Simulation summary

HSE06 run on Mg2ZnCdSe4 (Cm), +2% biaxial strain in the (010) plane finished: computed minimum direct band gap = 2.370 eV
OFR2 run on ZrAl2Si (I-4m2) finished: D(E) averaged from about 0.2 eV below to about 0.2 eV above E_F = 0.224 states/eV per atom, average Fermi velocity = 4.036 10⁵ m/s
r²SCAN run on Y3ZnNiCuAl3 (P-6, no. 174) finished: electrical resistivity at 300 K = 40.8 μΩ cm
PBEsol run on MgRh2Al (P4/mmm, no. 123) finished: D(E) averaged from about 0.2 eV below to about 0.2 eV above E_F = 0.294 states/eV per atom, average Fermi velocity = 7.383 10⁵ m/s, isotropic shear modulus μ (Hill approximation) = 93.69 GPa, Hill Young's modulus E_H = 235.3 GPa, elastic modulus C11 = 291.1 GPa, elastic modulus C12 = 107.5 GPa
PBEsol run on PbVO2H (P4/mmm, no. 123), constrained to the BaVO2H lattice (remark: without LO-TO splitting) finished: ω_max(Γ) = 855 cm⁻¹
rev-vdW-DF2 run on KLiTe (P6_3/mmc, no. 194) finished: volume = 30.5 Å3/atom [experimental value: KLiTe (P4/nmm): volume 30.12 Å³/atom (diffraction)]
mBEEF run on Zr2InC (R3m, no. 160) (remark: doubtful: it includes the strain energy of another functional's geometry) finished: formation energy = -0.81 eV atom⁻¹
DD-r2SCANH run on YTaO4 (I-4m2, no. 119) finished: computed minimum direct band gap = 5.593 eV [experimental value: YTaO4 (C2/c): optical gap 5.0 eV (single crystal, absorption edge from Tauc plots of polarized transmittance)]
optPBE-vdW run on MoRu (P-6m2, no. 187) finished: D(E) averaged from about 0.2 eV below to about 0.2 eV above E_F = 0.945 states/eV per atom, average Fermi velocity = 4.934 10⁵ m/s, free-carrier plasma energy averaged over all directions = 7.122 eV, Drude plasma frequency for light polarized in the basal plane = 7.448 eV, unscreened plasma frequency along c = 6.420 eV, direction-averaged ρλ = 6.025 10⁻¹⁶ Ω m²
r2SCAN+D3(BJ)-ATM run on Li2SrSnTe3Se (Cm) (remark: doubtful: it includes the strain energy of another functional's geometry) finished: energy of mixing ΔE_mix (reference states: Li2SrSnSe4 and Li2SrSnTe4, both in space group I-42m) = 9.056 meV atom⁻¹
HISS run on L1₂-ordered Pt3Ag (remark: doubtful) finished: average Fermi velocity = 4.564 10⁵ m/s
r²SCAN run on ZrCo2Zn (I4/mmm, no. 139), constrained to the VCo2Zn lattice finished: computed bandgap energy = 0.00 eV